DFT results

ZnAgKTe$_2$ (I-4m2) / HSE / net magnetic moment 0.00 μB/atom
Sc$_2$MnNiO$_6$ (P2$_1$/c) / Boltzmann equation in r2SCAN / share of the lattice thermal conductivity that is tunnelling between modes in r2SCAN at 300 K 15.42 % / mean width of the phonons, as a share of their frequency, in r2SCAN at 300 K 2.8 %
AlEuLaO$_4$ (I4mm) / r²SCAN / volume 12.5 Å³/atom
AlGaSb$_2$ (P-4m2) / r²SCAN / lattice thermal conductivity in its best direction at 300 K by the Boltzmann equation in r2SCAN 45.14 W/(m K) / rise in the lattice thermal conductivity in r2SCAN at 300 K with one isotope of each element 2.14 %
BiSr$_2$RbO$_5$ (Immm) / HSE / calculated band gap 2.78 eV
Mg4MnTiO8 (P2/m) / r2SCAN+U / net magnetic moment 0.00 μB/atom
Zn$_3$MgS$_4$ (P-43m) / HSE / formation energy -1.11 eV/atom
PbReO4Cl (Pmn21) / r2SCAN+rVV10 / volume 16.6 Å³/atom; vs measured: volume 17.10 Å³/atom (173 K, diffraction)